Computed values

r²SCAN predicts that Zr2Y3N4 (No. 12) has an enthalpy of formation of -1.73 eV per atom. r²SCAN predicts that VCo (Fd-3m) has an enthalpy of formation of 0.02 eV per atom. r2SCAN+U predicts that Co4Cu3BiO12 (No. 204) has an enthalpy of formation of -1.02 eV per atom. r²SCAN gives Ti2NbO (Cmmm) an enthalpy of formation of -1.43 eV per atom. r²SCAN gives Sc3Rh2Ga9 (Immm) an enthalpy of formation of -0.67 eV per atom. r2SCANh gives MoLuO4 (No. 15) an enthalpy of formation of -2.90 eV per atom. r2SCAN+rVV10 gives Pd2Sr2Ge (No. 43) an enthalpy of formation of -0.75 eV per atom. r²SCAN predicts that Ta3O8 (Pmma) has an enthalpy of formation of -2.86 eV per atom. r²SCAN gives SrMnSb2 (P4/nmm) an enthalpy of formation of -0.76 eV per atom. HSE gives MgLi2GeTe4 (No. 121) an enthalpy of formation of -0.72 eV per atom. r²SCAN predicts that Al3Mg2KSi2O10F2 (No. 5) has an enthalpy of formation of -3.23 eV per atom. r2SCAN+rVV10 predicts that BiAs2Te3 (No. 164) has an enthalpy of formation of -0.05 eV per atom. r²SCAN predicts that Li3Ni4Cu (Pmna) has an enthalpy of formation of 0.03 eV per atom. r²SCAN gives Sn4Cu4Ho3 (No. 12) an enthalpy of formation of -0.55 eV per atom. r2SCAN+rVV10 gives ZnCrO4 (Cmcm) an enthalpy of formation of -1.81 eV per atom. revTPSS predicts that Ga3Nb5 (No. 140) has an enthalpy of formation of -0.42 eV per atom. In experiments on it, the formation enthalpy is -0.275 eV per atom (give or take 0.018, by direct synthesis calorimetry). r2SCAN+rVV10 gives In2SrSe4 (No. 70) an enthalpy of formation of -1.21 eV per atom. r²SCAN gives Mn4Dy3CaSi4 (No. 99) an enthalpy of formation of -0.61 eV per atom. HSE predicts that MoY3O6 (No. 206) has an enthalpy of formation of -3.17 eV per atom. r²SCAN predicts that NiRh2 (Immm) has an enthalpy of formation of 0.04 eV per atom. r²SCAN gives Nb4SrO6 (No. 123) an enthalpy of formation of -2.64 eV per atom. r²SCAN predicts that GaPd2Ba (No. 59) has an enthalpy of formation of -0.73 eV per atom. HSEsol predicts that orthorhombic ZnSnN2 (Pna21) has an enthalpy of formation of -0.07 eV per atom. r2SCAN+rVV10 gives Sc3PbB (Pm-3m) an enthalpy of formation of -0.64 eV per atom. HSE predicts that ZrCuTlTe3 (No. 63) has an enthalpy of formation of -0.72 eV per atom. r2SCAN+rVV10 predicts that NbTe4Br (No. 15) has an enthalpy of formation of -0.45 eV per atom. r2SCAN+rVV10 gives PbGe3Te4 (No. 160) an enthalpy of formation of -0.11 eV per atom. r²SCAN gives Pd12Zr3Mg (No. 123) an enthalpy of formation of -0.78 eV per atom. HSE gives Ba5Ta4O15 (P-3m1) an enthalpy of formation of -3.12 eV per atom. r2SCAN+rVV10 predicts that CuZnGaSe3 (Cm) has an enthalpy of formation of -0.64 eV per atom. r²SCAN predicts that spinel Sc2ZnSe4 has an enthalpy of formation of -1.64 eV per atom. r²SCAN gives Al3Pd2La (No. 191) an enthalpy of formation of -0.88 eV per atom.